Calculated properties

compound, symmetry, case, functional, remark, result, lab value
SrCuNiAs₂, I4̄m2, "(1 0 0) surface, 4.1-Å-thick slab", DFT (PBEsol), doubtful, average DOS within approximately ±0.2 eV of the Fermi level 0.324 states/eV per atom, -
Ga3PAsSb, P3m1, -, PBEsol+D3, -, average DOS within approximately ±0.2 eV of the Fermi level 0.028 states/eV per atom, -
H₄NBr phase IV, -, "(1 1 0) surface, 8.4-Å-thick slab", PBE0@PBE, -, calculated band-gap energy 5.6 eV, -
RuCoPt₃Al₅, Amm2, -, PET-OMat-S (machine-learned potential), -, Debye temperature derived from elastic moduli 332.0 K, -
GaBSb2, P3m1, -, r2SCAN meta-GGA, -, lattice parameter a 3.997 Å; c lattice constant 13.41 Å, -
chromium sulfide bromide, Pmmn, "Va_Cr× center, cell size N_atoms = 36", r2SCAN+rVV10, -, mean radial displacement of the defect's first coordination shell (positive outward) 0.087 Å; largest displacement of a host atom 0.233 Å, -
Sc2Ge2Sb2Te3Se5, Pm, -, r2SCAN meta-GGA, doubtful: it includes the strain energy of another functional's geometry, formation energy from the elements -0.7 eV/atom, -
Ga₃AsSb₂, P3m1, "Se_Sb center (site 2 of 2), site fraction 1/8", DFT (PBEsol), -, ΔE_sub -0.2 eV, -
InCu₃O₂, R3̄m, "(0001) surface, 6.5-Å-thick slab", DFT (PBE), -, E_vac − E_VBM 4.7 eV, -
Mo₂SSe₃, P3m1, "molybdenum-site vanadium (next to 6 Se), site fraction 1/8", PBE+D3(BJ), -, lattice parameter a 3.249 Å; c lattice constant 12.44 Å; ⟨d⟩ from the doped site to its 6 NNs 2.472 Å; relative change in mean atomic volume -0.774 %, -
Ta₃SeS₅, -, 2D sheet, DFT (PBE), -, mean nearest-neighbour (NN) spacing 2.494 Å; separation of the outermost nuclei along the surface normal 3.307 Å; lattice parameter a 5.820 Å; average distance between S and its 3 nearest neighbours 2.480 Å; average distance between Se and its 3 nearest neighbours 2.623 Å, -
Ga₂Al₂As₃P, Pm, -, SCAN, doubtful: it includes the strain energy of another functional's geometry, formation energy from the elements -0.5 eV/atom, -
Zr₄CuAuSe₈, F4̄3m, -, DFT (PBEsol), -, formation energy from the elements -1.1 eV/atom, -
PdTeSe, C2/m, "(0 0 1) surface, 5.8-Å-thick slab", DFT (PBE), -, average DOS within approximately ±0.2 eV of the Fermi level 0.461 states/eV per atom, -
tetragonal cesium superoxide, -, -, DFT (PBE), -, volume per atom 24 Å³ per atom, volume 24.55 Å³/atom (diffraction)
α-quartz silica, P3₂21, "(0001) surface, 9.1-Å-thick slab", PET-MAD-S 1.6 (machine-learned potential), -, surface energy σ 2.5 J/m^2, "SiO2 (quartz, P3121): mean surface energy 0.78 J/m² (powder)"